First-principles data

BEEF-vdW run on orthorhombic W3BC3 [Imm2] finished: cell volume per atom = 10.3 A^3/atom
PBEsol run on CoAlSi [Pnma] finished: electronic density of states near the Fermi level (within about 0.4 eV) = 0.465 states/eV per atom
r2SCAN run on tetragonal Al3Ni2Co2Hf [P-4m2] finished: formation energy per atom = -0.53 eV/atom
BLYP run on orthorhombic VTiO4 [Pmc2_1], -0.75% biaxial strain in the (001) plane finished: net magnetic moment μ = 0.17 Bohr magnetons per atom
HSE06 run on tetragonal AlCoIrMn [P4/nmm], +1.6% uniaxial strain along [001] finished: calculated electronic band gap = 0.00 eV
HSEsol run on MnFePtNi5 [Amm2] finished: cell volume per atom = 11.7 A^3/atom
optPBE-vdW run on LiTiCoSn [F-43m] finished: cell volume per atom = 14.3 A^3/atom
HSE06 run on rhombohedral RhCdH6 [R-3] (remark: doubtful: it includes the strain energy of another functional's geometry) finished: formation energy per atom = 0.26 eV/atom
r2SCAN run on tetragonal In3N2As [I4/mmm] finished: cell volume per atom = 16.4 A^3/atom
HSE06 run on monoclinic Sn2Cd3Se2Te3 [C2/m] finished: formation energy per atom = -0.41 eV/atom
rVV10 run on monoclinic C6H8N2 [P2_1/c] finished: calculated electronic band gap = 2.44 eV
HSE06 run on YHfIr2 [P4/mmm] (remark: doubtful: it includes the strain energy of another functional's geometry) finished: formation energy per atom = -1.07 eV/atom
LDA run on hexagonal GaZnY [P-6m2] finished: electronic density of states near the Fermi level (within about 0.2 eV) = 0.590 states/eV per atom, mean carrier speed at the Fermi energy = 5.176 10⁵ m/s
SevenNet-0 (machine-learned potential) run on orthorhombic Pt3Pd3Ta2 [Pmmm] finished: cell volume per atom = 15.8 A^3/atom
r2SCAN+rVV10 run on Co6Nb7 mu phase finished: electronic density of states near the Fermi level (within about 0.4 eV) = 0.998 states/eV per atom
PBEsol run on tetragonal Sn2Ag6Ca [P4/mmm] finished: cell volume per atom = 20.7 A^3/atom
PET-OMat-S (machine-learned potential) run on Y2Nb3FeGe4 [C222] finished: bulk modulus = 104 GPa
WC run on rhombohedral PbFe6Si [R-3m] finished: net magnetic moment μ = 1.39 Bohr magnetons per atom
PBEsol run on Fe3Ge [Fm-3m] finished: electronic density of states near the Fermi level (within about 0.2 eV) = 0.761 states/eV per atom, mean carrier speed at the Fermi energy = 2.717 10⁵ m/s, spin polarization around the Fermi energy = -21.28 %, largest on-site spin moment = 2.523 Bohr magnetons, magnetocrystalline anisotropy energy (positive for an easy axis) = 0.000 meV atom⁻¹, uniaxial magnetocrystalline anisotropy constant Ku (positive for easy axis) = 0.000 MJ/m³; vs measured: Fe3Ge (Pm-3m): ordered moment 2.2 μB (for Fe, magnetization and Mossbauer spectroscopy)
HSE06 run on tetragonal FeCaO2 [P4/mmm], at 4 GPa finished: net magnetic moment μ = 1.00 Bohr magnetons per atom
HSE06 run on HfTiCoIn [P4mm] (remark: doubtful) finished: calculated electronic band gap = 0.00 eV
HSE06 run on hexagonal Ni2Au3Ba [P6/mmm] finished: cell volume per atom = 19.1 A^3/atom
vdW-DF-cx run on tetragonal Ni2PtIrW2 [P4mm] (remark: doubtful) finished: electronic density of states near the Fermi level (within about 0.2 eV) = 0.933 states/eV per atom
LDA run on tetragonal Ge4RuCo4Ni [P4/mmm] finished: electronic density of states near the Fermi level (within about 0.2 eV) = 1.004 states/eV per atom, spin polarization around the Fermi energy = -27.82 %, largest on-site spin moment = 0.341 Bohr magnetons